Calculated properties

formula & space group & case & method & remark & result & observed \\
\hline
Zn₂In₃ & P6₃/mmc & cadmium replacing indium (Cd_{In}) (10-fold site), 1-in-18 replacement & r2SCAN meta-GGA & - & lattice constant a 4.481 Å; lattice constant c 12.85 Å; mean distance from the doped site to its 10 nearest neighbours 3.083 Å; change in volume per atom -0.602 % & - \\
Hf₂V₃Fe & R3̄m & - & HSE06 hybrid DFT & - & density of states within about 0.4 eV of the Fermi level 0.729 states/eV per atom & - \\
Hf₂Zr₂C₂SO & P2/m & - & OFR2 & - & density of states within about 0.4 eV of the Fermi level 0.282 states/eV per atom & - \\
La4RhIn & C2/c & - & GGA-PBEsol & - & bulk modulus 37 GPa & - \\
ilmenite-type ZnSnO₃ & R3̄ & cadmium replacing tin (Cd_{Sn}), 25% Cd substitution & HSE06 hybrid DFT & - & lattice constant a 5.314 Å; lattice constant c 14.15 Å; mean distance from the doped site to its 6 nearest neighbours 2.173 Å; change in volume per atom 1.006 % & - \\
ordered Sc₂S₀.₅Se₂.₅ & C2/m & phosphorus replacing selenium (P_{Se}) (site 1 of 3), 1-in-15 replacement & r2SCAN meta-GGA & - & substitution energy 1.97 eV & - \\
Nb₄TaAlMo₂ & P4/mmm & - & r2SCAN meta-GGA & - & volume 17.1 Å³ per atom & - \\
HfTiSi & P31m & neutral silicon vacancy defect (v_{Si}) (next to 6 Hf and 3 Ti), 27-atom simulation cell & HSE06 hybrid DFT & - & density of states within about 0.4 eV of the Fermi level 0.442 states/eV per atom & - \\
La₃ScSn₁₂ & P4/mmm & neutral interstitial nitrogen (Nᵢ), 32-atom simulation cell & DFT-LDA & doubtful & density of states within about 0.4 eV of the Fermi level 0.548 states/eV per atom & - \\
CaCo₂SiP & I4mm & iron replacing cobalt (Fe_{Co}), 1-in-10 replacement & DFT-LDA & doubtful: it includes the strain energy of another functional's geometry & substitution energy 0.01 eV & - \\
La₂Pd₄ZnAl₃ & C222 & - & r2SCAN meta-GGA & - & lattice constant a 6.061 Å; lattice constant b 6.473 Å; lattice constant c 10.03 Å & - \\
Pb₂HfTiO₆ & Cm & neutral oxygen vacancy defect (v_{O}) (site 4 of 4), 30-atom simulation cell & PBEsol0 & doubtful & calculated widest gap near the Fermi level 2.217 eV & - \\
ordered Ta₀.₅Nb₀.₅W₃ & Imm2 & - & OFR2 & doubtful: it includes the strain energy of another functional's geometry & formation energy -0.08 eV per atom & - \\
Cs₂SnCl₂At₂(100) surface & I4/mmm & 5.6 Å thin film & TM & - & ionization potential 5.01 eV & - \\
CoAl₂Si₂ & C2/m & - & vdW-DF3-opt1 & - & calculated band gap 0.00 eV & - \\
Ca₂ZnO₃(100) surface & Immm & 9.7 Å thin film & vdW-DF3-opt2 & - & ionization potential 4.22 eV & - \\
HfTiGe & P4/nmm & niobium replacing hafnium (Nb_{Hf}), 1-in-8 replacement & r2SCAN meta-GGA & - & substitution energy 0.53 eV & - \\
Ag₂In₂SO₃ & Pm & neutral silver vacancy defect (v_{Ag}) (next to 1 O and 1 S), 32 atoms per supercell, pure elements as reference & HSE06 hybrid DFT & doubtful: it includes the strain energy of another functional's geometry & formation energy 0.45 eV & - \\
Cd₅ZnSe₆ & P3m1 & neutral selenium vacancy defect (v_{Se}) (site 6 of 6), 36 atoms per supercell, pure elements as reference & GGA-PBEsol & - & formation energy 2.86 eV & - \\
Ir₄Co₆NiPtAl₄ & Fmmm & - & GGA-PBEsol & - & volume 12.4 Å³ per atom & - \\
TaTe₂ & P6̄m2 & - & DFT-LDA & - & volume 25.2 Å³ per atom & TaTe2 (C2/m): volume = 26.32 Å³/atom (diffraction) \\
Ga₅AlPSb₅ & P1 & neutral antimony vacancy defect (v_{Sb}) (site 3 of 5), 24 atoms per supercell, pure elements as reference & r2SCAN meta-GGA & doubtful & formation energy 2.71 eV & - \\
Ca₅LaN₄(100) surface & C2/m & 7.6 Å thin film & DFT-LDA & - & surface energy 0.71 J/m² & - \\
ZrTi₂Se₆ & C2/m & - & HSE06+D3(BJ) & doubtful: it includes the strain energy of another functional's geometry & formation energy -1.32 eV per atom & - \\